Computed values

ordered Cd₀.₇₅Mg₀.₂₅S₀.₅Se₀.₅ (space group R3̄m, #166)
functional: HSE06
calculated minimum direct band gap: 1.458 eV

silicon dioxide (space group P6₃22, #182), -0.8% uniaxial strain along [11-20]
functional: DSH
calculated minimum direct band gap: 10.63 eV
median energy of optical transitions: 19.34 eV
observed: unstrained SiO2 (P42/mnm): optical gap = 8.75 eV (single crystal, 290 K, optical absorption threshold)

PbZnSSe (space group R3m, #160)
functional: HSE06
calculated minimum direct band gap: 1.750 eV

Rb₂PdH₆ (space group Fm3̄m, #225), -1% biaxial strain in the (001) plane
functional: GW (G0W0@r²SCAN)
calculated minimum direct band gap: 6.139 eV